DFT results

r²SCAN predicts that Zn$_4$TaNbO$_9$ (space group No. 158) has a mass density of 6.850 g cm⁻³, an average nearest-neighbour interatomic distance of 1.948 Å, a lattice parameter along the a axis of 5.182 Å, a lattice constant c of 14.16 Å and a ⟨d$_{NN}$⟩ (Zn site, 6-fold coordination) of 2.138 Å.

HSE06 gives Mg$_3$Al$_2$O$_6$ (space group No. 160) a mass density of 3.231 g cm⁻³, an average nearest-neighbour interatomic distance of 1.915 Å, a lattice parameter along the a axis of 3.135 Å, a lattice constant c of 40.37 Å and a mean distance between the Al site and its first-shell neighbors of 1.942 Å.

r²SCAN gives In$_4$SnC$_2$Se (space group No. 187) a mass density of 7.394 g cm⁻³, an average nearest-neighbour interatomic distance of 2.559 Å, a lattice parameter along the a axis of 3.585 Å, a lattice constant c of 13.74 Å and a ⟨d$_{NN}$⟩ (In site, 3-fold coordination) of 2.401 Å.

r²SCAN predicts that CaSn$_2$Bi$_2$ (space group No. 194) has a mass density of 6.110 g cm⁻³, an average nearest-neighbour interatomic distance of 3.084 Å, a lattice parameter along the a axis of 4.513 Å, a lattice constant c of 21.43 Å and a ⟨d$_{NN}$⟩ (Sn site, 4-fold coordination) of 3.182 Å.

Measurements on MnPtSn (F-43m) find a = 6.25 Å (cubic half-Heusler, 300 K, powder XRD). PBEsol gives half-Heusler MnPtSn a mass density of 10.70 g cm⁻³, an average nearest-neighbour interatomic distance of 2.649 Å, a lattice parameter along the a axis of 6.118 Å and a ⟨d$_{NN}$⟩ (Mn site, 4-fold coordination) of 2.649 Å.

PBEsol predicts that KFeF$_6$ (space group No. 148) has a mass density of 3.110 g cm⁻³, an average nearest-neighbour interatomic distance of 1.908 Å, a lattice parameter along the a axis of 7.380 Å, a lattice constant c of 7.094 Å and a ⟨d$_{NN}$⟩ (Fe site, 6-fold coordination) of 1.772 Å.

r2SCAN+D3(BJ) predicts that C$_{10}$H$_6$As$_4$O$_4$ (space group No. 69) has a mass density of 2.315 g cm⁻³, an average nearest-neighbour interatomic distance of 1.272 Å, a lattice parameter along the a axis of 6.487 Å, a lattice parameter b of 11.87 Å, a lattice constant c of 18.25 Å and a mean distance between the As site and its first-shell neighbors of 1.857 Å.

r²SCAN gives BaScIn2O6 (space group R-3) a mass density of 5.448 g cm⁻³, an average nearest-neighbour interatomic distance of 2.171 Å, a lattice parameter along the a axis of 5.915 Å, a lattice constant c of 15.33 Å and a ⟨d$_{NN}$⟩ (In site, 3-fold coordination) of 2.116 Å.

PBEsol predicts that PdAuSi$_4$ (space group No. 123) has a mass density of 6.800 g cm⁻³, an average nearest-neighbour interatomic distance of 2.519 Å, a lattice parameter along the a axis of 4.099 Å, a lattice constant c of 6.041 Å and a ⟨d$_{NN}$⟩ (Si site, 10-fold coordination) of 2.782 Å.

r2SCAN+D3(BJ) predicts that Sn$_3$S$_5$Se (space group No. 156) has a mass density of 4.806 g cm⁻³, an average nearest-neighbour interatomic distance of 2.631 Å, a lattice parameter along the a axis of 3.607 Å, a lattice constant c of 18.25 Å and a ⟨d$_{NN}$⟩ (Sn site, 6-fold coordination) of 2.637 Å.

r²SCAN gives NbRu$_8$ (space group No. 139) a mass density of 11.81 g cm⁻³, an average nearest-neighbour interatomic distance of 2.645 Å, a lattice parameter along the a axis of 8.157 Å, a lattice constant c of 3.811 Å and a ⟨d$_{NN}$⟩ (Ru site, 12-fold coordination) of 2.706 Å.

PBEsol gives HfMo$_2$VN$_4$ (space group No. 8) a mass density of 9.978 g cm⁻³, an average nearest-neighbour interatomic distance of 2.096 Å, a lattice parameter along the a axis of 20.35 Å, a lattice parameter b of 2.996 Å, a lattice constant c of 5.227 Å and a conventional-cell β of 94.53 degrees.

rev-vdW-DF2 gives Ga$_2$S$_2$ClI (space group No. 25) a mass density of 4.251 g cm⁻³, an average nearest-neighbour interatomic distance of 2.485 Å, a lattice parameter along the a axis of 3.602 Å, a lattice parameter b of 5.046 Å, a lattice constant c of 7.865 Å and a ⟨d$_{NN}$⟩ (Ga site, 6-fold coordination) of 2.521 Å.

PBEsol gives ScCu$_2$Al$_3$ (space group No. 191) a mass density of 4.534 g cm⁻³, an average nearest-neighbour interatomic distance of 2.573 Å, a lattice parameter along the a axis of 5.188 Å, a lattice constant c of 3.975 Å and a ⟨d$_{NN}$⟩ (Sc site, 18-fold coordination) of 3.177 Å.

r²SCAN gives HfZrTaO$_6$ (space group No. 63) a mass density of 9.482 g cm⁻³, an average nearest-neighbour interatomic distance of 2.168 Å, a lattice parameter along the a axis of 5.023 Å, a lattice parameter b of 15.12 Å and a lattice constant c of 5.042 Å.

r2SCAN+rVV10 gives AlGa$_3$Sn$_4$S$_4$ (space group No. 6) a mass density of 4.777 g cm⁻³, an average nearest-neighbour interatomic distance of 2.424 Å, a lattice parameter along the a axis of 6.118 Å, a lattice parameter b of 3.432 Å, a lattice constant c of 14.03 Å and a conventional-cell β of 98.08 degrees.

HSE06 gives Sn2GeSi5 (space group Imm2) a mass density of 3.923 g cm⁻³, an average nearest-neighbour interatomic distance of 2.440 Å, a lattice parameter along the a axis of 8.140 Å, a lattice parameter b of 8.139 Å and a lattice constant c of 11.51 Å.

PBEsol gives Ta4IrRhCo2 (space group Amm2) a mass density of 15.85 g cm⁻³, an average nearest-neighbour interatomic distance of 2.640 Å, a lattice parameter along the a axis of 4.410 Å, a lattice parameter b of 2.825 Å, a lattice constant c of 19.13 Å and a mean distance between the Ta site and its first-shell neighbors of 2.811 Å.

PBEsol predicts that Tl$_2$PdF$_3$Cl (space group No. 38) has a mass density of 6.715 g cm⁻³, an average nearest-neighbour interatomic distance of 2.263 Å, a lattice parameter along the a axis of 3.744 Å, a lattice parameter b of 9.570 Å, a lattice constant c of 8.388 Å and a ⟨d$_{NN}$⟩ (Tl site, 6-fold coordination) of 2.851 Å.

PBEsol gives Cr5Ni (space group Cmmm) (remark: doubtful) a mass density of 7.877 g cm⁻³, an average nearest-neighbour interatomic distance of 2.422 Å, a lattice parameter along the a axis of 3.951 Å, a lattice parameter b of 11.83 Å, a lattice constant c of 2.874 Å and a ⟨d$_{NN}$⟩ (Ni site, 14-fold coordination) of 2.604 Å.

r²SCAN predicts that Sc$_2$GeSe (space group No. 15) has a mass density of 4.798 g cm⁻³, an average nearest-neighbour interatomic distance of 2.722 Å, a lattice parameter along the a axis of 7.800 Å, a lattice parameter b of 15.53 Å, a lattice constant c of 6.728 Å and a conventional-cell β of 124.9 degrees.

r²SCAN gives Sr$_3$Cd$_2$O$_5$ (space group No. 71) a mass density of 5.818 g cm⁻³, an average nearest-neighbour interatomic distance of 2.281 Å, a lattice parameter along the a axis of 3.414 Å, a lattice parameter b of 4.283 Å, a lattice constant c of 22.16 Å and a ⟨d$_{NN}$⟩ (Cd site, 4-fold coordination) of 2.177 Å.

As measured, TiAu (Pm-3m) has a = 3.254 Å (diffraction). PBEsol gives B2 TiAu (space group Pm-3m) a mass density of 12.10 g cm⁻³, an average nearest-neighbour interatomic distance of 2.795 Å, a lattice parameter along the a axis of 3.227 Å and a ⟨d$_{NN}$⟩ (Ti site, 8-fold coordination) of 2.795 Å.

r²SCAN predicts that PtPdCuGa (space group No. 99) has a mass density of 13.02 g cm⁻³, an average nearest-neighbour interatomic distance of 2.621 Å, a lattice parameter along the a axis of 2.876 Å, a lattice constant c of 6.700 Å and a ⟨d$_{NN}$⟩ (Cu site, 12-fold coordination) of 2.729 Å.